compound & symmetry & case & functional & result & lab value \\
\hline
L12 TaIr$_{3}$ & Pm-3m & under an applied pressure of 8 GPa & r2SCAN & lattice constant a 3.870 Å; density 21.70 g/cm³; mean distance to the nearest neighbour 2.737 Å; shortest distance from Ir to its first shell of neighbours 2.737 Å; longest distance from Ir to its first shell of neighbours 2.737 Å; change in volume -2.147 % & TaIr3 (Pm-3m) at ambient pressure: a = 3.886 Å (diffraction), density = 20.6 g/cm³ (approximate) \\
Zn$_{6}$S$_{5}$O & Pm & - & r2SCAN & lattice constant a 6.426 Å; lattice constant b 3.723 Å; lattice constant c 9.340 Å; density 4.340 g/cm³; mean distance to the nearest neighbour 2.210 Å; β of the conventional cell 103.2 ° & - \\
ordered In$_{0.75}$Al$_{0.25}$P$_{0.25}$As$_{0.75}$ & R3m & -3% strain applied along the [1-100] axis & HSE06 & lattice constant a 4.123 Å; lattice constant c 41.47 Å; density 5.016 g/cm³; mean distance to the nearest neighbour 2.525 Å; shortest distance from In to its first shell of neighbours 2.542 Å; longest distance from In to its first shell of neighbours 2.647 Å & - \\
PdSbAs & Pmn2$_{1}$ & under biaxial strain of +0.8% in the (001) plane & r2SCAN & lattice constant a 3.982 Å; lattice constant b 5.162 Å; lattice constant c 6.293 Å; density 7.782 g/cm³; mean distance to the nearest neighbour 2.558 Å; shortest distance from Pd to its first shell of neighbours 2.514 Å & - \\
ordered KBa$_{0.5}$Sr$_{0.5}$I$_{3}$ & R3 & under biaxial strain of -1.5% in the (0001) plane & r2SCAN & lattice constant a 8.619 Å; lattice constant c 23.38 Å; density 3.526 g/cm³; mean distance to the nearest neighbour 3.343 Å; shortest distance from Ba to its first shell of neighbours 3.416 Å; longest distance from Ba to its first shell of neighbours 3.476 Å & - \\
ordered In$_{0.5}$Ga$_{0.5}$Sb & P-4m2 & - & r2SCAN & lattice constant a 4.483 Å; lattice constant c 12.71 Å; density 5.564 g/cm³; mean distance to the nearest neighbour 2.732 Å; shortest distance from Sb to its first shell of neighbours 2.685 Å; longest distance from Sb to its first shell of neighbours 2.814 Å & - \\
In2Al2P3As & P-4m2 & - & r2SCAN & lattice constant a 4.052 Å; lattice constant c 11.49 Å; density 3.972 g/cm³; mean distance to the nearest neighbour 2.461 Å & - \\
FrBe$_{2}$BO$_{3}$F$_{2}$ & R32 & - & r2SCAN & lattice constant a 4.464 Å; lattice constant c 22.03 Å; density 4.427 g/cm³; mean distance to the nearest neighbour 1.629 Å & - \\
Nb2C & P-3m1 & -1.2% uniaxial strain along [0001] & r2SCAN & lattice constant a 3.141 Å; lattice constant c 4.923 Å; density 7.808 g/cm³; mean distance to the nearest neighbour 2.195 Å; shortest distance from C to its first shell of neighbours 2.195 Å; longest distance from C to its first shell of neighbours 2.195 Å & unstrained Nb2C (Mo2C type, P-3m1): a = 3.122, c = 4.964 Å, density = 7.85 g/cm³ (x-ray) \\
Zn3AsClI2 & Pm & - & r2SCAN & lattice constant a 6.977 Å; lattice constant b 4.151 Å; lattice constant c 6.987 Å; density 4.598 g/cm³; mean distance to the nearest neighbour 2.477 Å; β of the conventional cell 90.01 ° & - \\
B2 IrAl & - & - & r2SCAN & lattice constant a 2.993 Å; density 13.58 g/cm³; mean distance to the nearest neighbour 2.592 Å; shortest distance from Ir to its first shell of neighbours 2.592 Å; longest distance from Ir to its first shell of neighbours 2.592 Å & a = 2.988 Å (polycrystal, X-ray diffraction), density = 13.709 g/cm³ (X-ray) \\
SnPt$_{2}$Se$_{6}$ & R-3 & - & r²SCAN+D3(BJ) & lattice constant a 6.483 Å; lattice constant c 17.27 Å; density 7.787 g/cm³; mean distance to the nearest neighbour 2.533 Å; mean distance from Pt to its 6 nearest neighbours 2.515 Å & - \\
ordered Mg$_{0.4}$Cd$_{0.4}$Hg$_{0.2}$Te & R3m & - & HSE06 & lattice constant a 4.619 Å; lattice constant c 56.34 Å; density 5.321 g/cm³; mean distance to the nearest neighbour 2.817 Å; shortest distance from Hg to its first shell of neighbours 2.835 Å; longest distance from Hg to its first shell of neighbours 2.837 Å & - \\
Cs2Sn2Cl5I & Amm2 & - & HSE06 & lattice constant a 5.620 Å; lattice constant b 11.93 Å; lattice constant c 11.50 Å; density 3.477 g/cm³; mean distance to the nearest neighbour 2.908 Å; mean distance from Cl to its nearest neighbour 2.703 Å & - \\
ordered Si$_{0.5}$Sn$_{0.5}$ & Cm & under an applied pressure of 3 GPa & r2SCAN & lattice constant a 13.84 Å; lattice constant b 4.147 Å; lattice constant c 5.937 Å; density 4.733 g/cm³; mean distance to the nearest neighbour 2.458 Å & - \\
ceria (CeO$_{2}$) & Fm-3m & under biaxial strain of +1% in the (111) plane & r2SCAN & lattice constant a 5.451 Å; density 7.060 g/cm³; mean distance to the nearest neighbour 2.329 Å; shortest distance from Ce to its first shell of neighbours 2.329 Å; longest distance from Ce to its first shell of neighbours 2.371 Å; strain normal to the (111) plane -1.136 % & unstrained CeO2 (Fm-3m): density = 7.28 g/cm³; unstrained CeO2 (cerianite, Fm-3m): a = 5.411 Å \\
Ta$_{5}$Mo & Cmmm & - & r2SCAN & lattice constant a 4.637 Å; lattice constant b 13.97 Å; lattice constant c 3.259 Å; density 15.74 g/cm³; mean distance to the nearest neighbour 2.799 Å & - \\
magnesium sesquicarbide & C2/m & under biaxial strain of +3% in the (100) plane & HSE06 & lattice constant a 4.663 Å; lattice constant b 4.806 Å; lattice constant c 5.157 Å; density 2.522 g/cm³; mean distance to the nearest neighbour 1.689 Å; shortest distance from C to its first shell of neighbours 1.321 Å & Mg2C3 (C2/m): a = 4.831, b = 4.7 Å (synchrotron powder X-ray diffraction, on the paper's own axes); unstrained Mg2C3 (β, monoclinic, C2/m): density = 2.58 g/cm³ \\
zinc selenide & P3m1 & under biaxial strain of +3% in the (0001) plane & r2SCAN & lattice constant a 4.123 Å; lattice constant c 25.77 Å; density 5.054 g/cm³; mean distance to the nearest neighbour 2.461 Å; shortest distance from Se to its first shell of neighbours 2.458 Å; longest distance from Se to its first shell of neighbours 2.501 Å & unstrained ZnSe (F-43m): density = 5.27 g/cm³ (Irtran 4) \\
Sc$_{2}$HfIr$_{2}$ & P-3m1 & +0.75% strain applied along the [11-20] axis & r2SCAN & lattice constant a 4.477 Å; lattice constant c 5.660 Å; density 10.98 g/cm³; mean distance to the nearest neighbour 2.753 Å; shortest distance from Sc to its first shell of neighbours 2.783 Å; longest distance from Sc to its first shell of neighbours 3.249 Å & - \\
Cu3Au-type TiPt$_{3}$ & - & - & r2SCAN & lattice constant a 3.921 Å; density 17.44 g/cm³; mean distance to the nearest neighbour 2.772 Å; shortest distance from Pt to its first shell of neighbours 2.772 Å; longest distance from Pt to its first shell of neighbours 2.772 Å & a = 3.898 Å (L1_2, 298 K) \\
B2 CoHf & Pm-3m & - & r2SCAN & lattice constant a 3.170 Å; density 12.38 g/cm³; mean distance to the nearest neighbour 2.745 Å; mean distance from Hf to its 8 nearest neighbours 2.745 Å & a = 3.165 Å (primitive cubic, powder, mechanically alloyed) \\
MgBeZn$_{2}$O$_{4}$ & I-42m & - & r2SCAN & lattice constant a 4.389 Å; lattice constant c 8.615 Å; density 4.564 g/cm³; mean distance to the nearest neighbour 1.786 Å & - \\
ZrCoNiZn & F-43m & - & r2SCAN & lattice constant a 6.018 Å; density 8.359 g/cm³; mean distance to the nearest neighbour 2.606 Å; shortest distance from Zn to its first shell of neighbours 2.606 Å; longest distance from Zn to its first shell of neighbours 2.606 Å & - \\
ordered Mg$_{0.25}$Cd$_{0.5}$Hg$_{0.25}$Te & P-42m & - & HSE06 & lattice constant a 6.533 Å; lattice constant c 6.548 Å; density 5.705 g/cm³; mean distance to the nearest neighbour 2.816 Å; shortest distance from Mg to its first shell of neighbours 2.801 Å; longest distance from Mg to its first shell of neighbours 2.801 Å & - \\
thallium(I) orthovanadate & Imm2 & - & r2SCAN & lattice constant a 5.881 Å; lattice constant b 8.235 Å; lattice constant c 6.495 Å; density 7.686 g/cm³; mean distance to the nearest neighbour 2.013 Å; shortest distance from V to its first shell of neighbours 1.706 Å & - \\
ordered Mg$_{0.4}$Zn$_{0.6}$Se$_{0.8}$Te$_{0.2}$ & Imm2 & under an applied pressure of 8 GPa & r2SCAN & lattice constant a 3.979 Å; lattice constant b 4.007 Å; lattice constant c 28.35 Å; density 5.056 g/cm³; mean distance to the nearest neighbour 2.425 Å; shortest distance from Zn to its first shell of neighbours 2.387 Å & - \\
AgInTe2 & I-42d & at 0.5 GPa & HSE06 & lattice constant a 6.507 Å; lattice constant c 12.77 Å; density 5.870 g/cm³; mean distance to the nearest neighbour 2.799 Å; shortest distance from Ag to its first shell of neighbours 2.797 Å; longest distance from Ag to its first shell of neighbours 2.797 Å & AgInTe2 (chalcopyrite, I-42d) at ambient pressure: a = 6.43, c = 12.64 Å (polycrystal, X-ray powder diffraction), density = 6.12 g/cm³ (X-ray) \\
ordered Cd$_{0.6}$Hg$_{0.4}$S$_{0.8}$Te$_{0.2}$ & Imm2 & under an applied pressure of 2 GPa & r2SCAN & lattice constant a 4.248 Å; lattice constant b 4.254 Å; lattice constant c 29.31 Å; density 6.235 g/cm³; mean distance to the nearest neighbour 2.558 Å; shortest distance from S to its first shell of neighbours 2.528 Å & - \\
Ti$_{4}$Mo & I4/m & - & r2SCAN & lattice constant a 7.247 Å; lattice constant c 3.202 Å; density 5.677 g/cm³; mean distance to the nearest neighbour 2.661 Å & - \\
PtPdAl$_{2}$ & Fm-3m & - & r2SCAN & lattice constant a 6.115 Å; density 10.32 g/cm³; mean distance to the nearest neighbour 2.648 Å & - \\
ordered In$_{1.5}$Al$_{0.5}$O$_{3}$ & R-3 & - & HSE06 & lattice constant a 8.835 Å; lattice constant c 10.45 Å; density 6.595 g/cm³; mean distance to the nearest neighbour 1.987 Å; mean distance from In to its 6 nearest neighbours 2.180 Å & - \\